Calculated properties

When SrCaCuH5 (Ama2) is calculated with hybrid DFT (HSE06), the calculated least direct gap is 3.54 eV and the calculated band gap with spin-orbit coupling is 2.85 eV.
When Sr2PtHfO6 (P21/c) is calculated with hybrid DFT (HSE06), the calculated least direct gap is 3.53 eV and the calculated band gap with spin-orbit coupling is 3.44 eV.
We ran hybrid DFT (HSE06) on trigonal RbK2In3O6 (P-3m1) and found that its calculated least direct gap is 3.78 eV and its calculated band gap with spin-orbit coupling is 3.69 eV.
We ran hybrid DFT (HSE06) on hexagonal SrSn3O4 (P-62c) and found that its calculated least direct gap is 2.35 eV.
When SrSiP2 (I-42d) is calculated with hybrid DFT (HSE06), the calculated least direct gap is 1.93 eV and the calculated band gap with spin-orbit coupling is 1.93 eV.
We ran hybrid DFT (HSE06) on tetragonal KAlSe2 (I4/mcm) and found that its calculated least direct gap is 3.97 eV and its calculated band gap with spin-orbit coupling is 3.84 eV.
When triclinic Sr3Ge7Si5O27 (P1) is calculated with hybrid DFT (HSE06), the calculated least direct gap is 5.63 eV, the calculated band gap with spin-orbit coupling is 5.63 eV, the density is 4.36 g/cm³ and the energy above competing phases is 17 meV/atom.
When Ba3V4O13 (C2/c) is calculated with hybrid DFT (HSE06), the calculated least direct gap is 4.62 eV.
We ran hybrid DFT (HSE06) on monoclinic SrZnAlF7 (C2/c) and found that its calculated least direct gap is 7.98 eV.
We ran PBE0 on monoclinic Sc5Ir2O12 (C2/m) and found that its calculated least direct gap is 1.49 eV and its density is 6.22 g/cm³.
We ran hybrid DFT (HSE06) on cubic Tl3SbTe3 (P2_13) and found that its calculated least direct gap is 1.22 eV.
When rhombohedral Tl3Y5O12 (R-3) is calculated with hybrid DFT (HSE06), the calculated least direct gap is 2.84 eV and the density is 6.99 g/cm³.
When orthorhombic KCuO2 (Cmcm) is calculated with hybrid DFT (HSE06), the calculated least direct gap is 3.36 eV.
We ran hybrid DFT (HSE06) on monoclinic Zn21S20 (Cm) and found that its calculated least direct gap is 3.26 eV.
When orthorhombic RbTaNb12O33 (Pmmm) is calculated with hybrid DFT (HSE06), the calculated least direct gap is 3.43 eV.
When orthorhombic SrCaTeSe (Pmmn) is calculated with hybrid DFT (HSE06), the calculated least direct gap is 2.37 eV and the calculated band gap with spin-orbit coupling is 2.18 eV.
We ran hybrid DFT (HSE06) on trigonal La4Nd2O9 (P-3m1) (remark: 4f levels left out) and found that its calculated least direct gap is 5.44 eV.
When rhombohedral NdZnPO (R-3m) is calculated with hybrid DFT (HSE06) (remark: 4f levels left out), the calculated least direct gap is 2.06 eV and the calculated band gap with spin-orbit coupling is 1.96 eV.
We ran hybrid DFT (HSE06) on tetragonal AgAlTe2 (I-42d) and found that its calculated least direct gap is 2.07 eV. In the lab, it shows a band gap of 2.27 eV (300 K, room-temperature measurement quoted from Tell et al.).
We ran hybrid DFT (HSE06) on Li2ThN2 (P-3m1) and found that its calculated least direct gap is 3.46 eV and its calculated band gap with spin-orbit coupling is 3.17 eV.
We ran hybrid DFT (HSE06) on Mg2Al2GeTe3 (P21) and found that its calculated least direct gap is 1.62 eV, its density is 3.85 g/cm³ and its energy above competing phases is 72 meV/atom.
When rhombohedral KNbSe2 (R3m) is calculated with hybrid DFT (HSE06), the calculated least direct gap is 1.39 eV and the calculated band gap with spin-orbit coupling is 1.19 eV.
We ran hybrid DFT (HSE06) on rhombohedral As4S3 (R3m) and found that its calculated least direct gap is 3.07 eV.
We ran hybrid DFT (HSE06) on CaMgS2 (R-3m) and found that its calculated least direct gap is 4.69 eV.